crystal  symmetry  system  measured  method  remark  result
GaAlO3  R3m  (0001)-plane biaxial strain: +2%, cell clamped out of plane  -  MACE-MPA-0 (machine-learned potential)  -  energy relative to the unstrained cell 12.28 meV/atom; mean in-plane stress, positive in tension 9.412 GPa
B2NAs  P-4m2  -  -  rSCAN  -  volume 9.5 Å³/atom
TaSbO5  Amm2  -  -  PBEsol  -  density 6.567 g/cm³; mean distance to the nearest neighbour 1.930 Å; lattice constant a 3.841 Å; lattice constant b 3.864 Å; lattice constant c 13.04 Å; mean distance from the Sb site to its 6 nearest neighbours 1.985 Å
GeSi2  Cm  +2% uniaxial strain along [010]  -  HSE06@PBE  -  computed smallest direct gap 1.092 eV
Pb2SnTiO6  P4/mmm  -  -  mBJ  doubtful  hole mass (harmonic mean over directions) 0.595 m_e
In3GaAl2P6  P3m1  -  -  GFN1-xTB (tight binding)  -  shear modulus (Hill average) 30.03 GPa; Young's modulus (Hill average) 78.70 GPa; elastic constant C11 110.5 GPa; elastic constant C12 47.03 GPa; elastic constant C13 44.37 GPa; elastic constant C33 130.9 GPa
CuZr  Cm  (100) plane strained biaxially by -2%  -  EAM (force field)  doubtful: it relaxed to a cell whose proportions differ from the given one's by over 8%  energy relative to the unstrained cell 6.437 meV/atom; mean in-plane stress, positive in tension -2.698 GPa
ordered LiCl0.75Br0.25  C2/m  (010)-plane biaxial strain: +2.4%, cell clamped out of plane  -  PBE  -  computed band gap 5.14 eV
alpha-Si3N4  P31c  -  volume = 10.49 Å³/atom (diffraction)  GFN1-xTB (tight binding)  -  volume 11.4 Å³/atom
baddeleyite-type HfO2  -  -  -  PBE  doubtful  shortest distance from Hf to another atom 2.045 Å
KMgNdHg  F-43m  -  -  PET-OMat-S (machine-learned potential)  without LO-TO splitting  highest zone-center phonon 172 cm-1
rutile GeO2  P42/mnm  -  a = 4.395, c = 2.86 Å (X-ray diffraction), density = 6.239 g/cm³ (α, tetragonal, 293 K)  PBE  -  lattice constant a 4.489 Å; lattice constant c 2.906 Å; density 5.933 g/cm³; mean distance to the nearest neighbour 1.900 Å; shortest distance from O to its first shell of neighbours 1.900 Å; longest distance from O to its first shell of neighbours 1.950 Å